With GGA-PBE, we obtain for the titanium tin oxide TiSnO₄ (P-42₁m, tetragonal) (SL with (m, n) = (2, 2)) a VRH shear modulus G of 94.33 GPa, a modulus of elasticity (Hill average) of 242.8 GPa, a Hill-averaged Poisson ratio of 0.287, a longitudinal wave velocity of the polycrystalline aggregate of 7.578 km/s, a polycrystalline transverse sound velocity of 4.142 km/s and a θD^el of 607.4 K.
Calculations on TaAsP (P4/mmm, tetragonal) (SL with (m, n) = (1, 1)) with PET-OMAD-S (machine-learned potential) yield a VRH shear modulus G of 98.26 GPa and a modulus of elasticity (Hill average) of 244.8 GPa.
With PET-OMat-S (machine-learned potential), we obtain for the tantalum zirconium niobium nitride TaZrNbN₃ (P3m1, trigonal) a VRH shear modulus G of 86.39 GPa, a modulus of elasticity (Hill average) of 235.1 GPa, an elastic tensor component C11 of 395.8 GPa, an elastic tensor component C12 of 205.0 GPa, an elastic tensor component C13 of 250.1 GPa and an elastic tensor component C33 of 334.3 GPa.
With MACE-MPA-0 (machine-learned potential), we obtain for NbCoPtAl (Pmmm) a VRH shear modulus G of 68.98 GPa, a modulus of elasticity (Hill average) of 185.4 GPa, a maximum zone-centre phonon frequency ω_max of the modelled cell of 322.0 cm⁻¹, a Hill-averaged Poisson ratio of 0.344, a longitudinal wave velocity of the polycrystalline aggregate of 5.192 km/s and a polycrystalline transverse sound velocity of 2.530 km/s.
With PET-OMat-S+D3(BJ) (machine-learned potential), we obtain for the tungsten sulfide WS₂ (P6₃/mmc, hexagonal) a VRH shear modulus G of 39.41 GPa, a modulus of elasticity (Hill average) of 97.16 GPa, an elastic tensor component C11 of 230.6 GPa, an elastic tensor component C12 of 46.21 GPa, an elastic tensor component C13 of 12.88 GPa and an elastic tensor component C33 of 60.11 GPa. In the lab, WS2 (P63/mmc) shows a Young's modulus of 302.4 GPa (monolayer).
Calculations on VGeO₄ (Cmmm, orthorhombic) (SL with (m, n) = (1, 1)) with SevenNet-0 (machine-learned potential) yield a VRH shear modulus G of 78.19 GPa, a modulus of elasticity (Hill average) of 209.2 GPa, a maximum zone-centre phonon frequency ω_max of the modelled cell of 722.2 cm⁻¹, a Hill-averaged Poisson ratio of 0.338, a longitudinal wave velocity of the polycrystalline aggregate of 7.868 km/s and a polycrystalline transverse sound velocity of 3.891 km/s.
With GGA-PBEsol, we obtain for K2SnGeSb2 (P3m1) (1 + 1 superlattice) a VRH shear modulus G of 15.00 GPa, a modulus of elasticity (Hill average) of 37.56 GPa, a maximum zone-centre phonon frequency ω_max of the modelled cell of 201.8 cm⁻¹, a Hill-averaged Poisson ratio of 0.252, a longitudinal wave velocity of the polycrystalline aggregate of 3.274 km/s and a polycrystalline transverse sound velocity of 1.885 km/s.
Calculations on Ta3Ti3BSi2 (P31m) (2 + 2 superlattice) with PET-OMAD-S (machine-learned potential) yield a VRH shear modulus G of 106.0 GPa, a modulus of elasticity (Hill average) of 264.3 GPa, a Hill-averaged Poisson ratio of 0.247, a longitudinal wave velocity of the polycrystalline aggregate of 5.772 km/s, a polycrystalline transverse sound velocity of 3.345 km/s and a θD^el of 451.4 K.
Calculations on CoNiGe4 (R-3m) with MACE-MPA-0 (machine-learned potential) yield a VRH shear modulus G of 40.85 GPa, a modulus of elasticity (Hill average) of 110.4 GPa, an elastic tensor component C11 of 175.2 GPa, an elastic tensor component C12 of 96.80 GPa, an elastic tensor component C13 of 98.17 GPa and an elastic tensor component C33 of 179.4 GPa.
With GGA-PBEsol, we obtain for diamond cubic Si (Fd-3m, cubic) a VRH shear modulus G of 61.61 GPa, a modulus of elasticity (Hill average) of 151.6 GPa, an elastic tensor component C11 of 156.4 GPa, an elastic tensor component C12 of 62.37 GPa and an elastic tensor component C44 of 73.82 GPa. Experiment gives it a shear modulus of 67 GPa (diamond, 298 K, in the (111) plane), a Young's modulus of 160 GPa (300 K, nominal value), a C11 of 166 GPa (diamond, ultrasonic wave propagation), a C12 of 64 GPa (single crystal, 300 K) and a C44 of 79.6 GPa (single crystal, 298 K, adiabatic).
With PET-OMat-S (machine-learned potential), we obtain for Fe₄PdPtNi₂ intermetallic (P4/mmm, tetragonal) (SL with (m, n) = (1, 1)) a VRH shear modulus G of 85.76 GPa, a modulus of elasticity (Hill average) of 218.6 GPa, an elastic tensor component C11 of 211.5 GPa, an elastic tensor component C12 of 128.3 GPa, an elastic tensor component C13 of 125.1 GPa and an elastic tensor component C33 of 286.1 GPa.
With SevenNet-l3i5 (machine-learned potential), we obtain for the tantalum niobium vanadium carbide Ta₂NbVC₄ (P-6m2, hexagonal) (SL with (m, n) = (1, 1)) a VRH shear modulus G of 108.3 GPa, a modulus of elasticity (Hill average) of 280.2 GPa, an elastic tensor component C11 of 371.3 GPa, an elastic tensor component C12 of 156.7 GPa, an elastic tensor component C13 of 98.60 GPa and an elastic tensor component C33 of 613.6 GPa.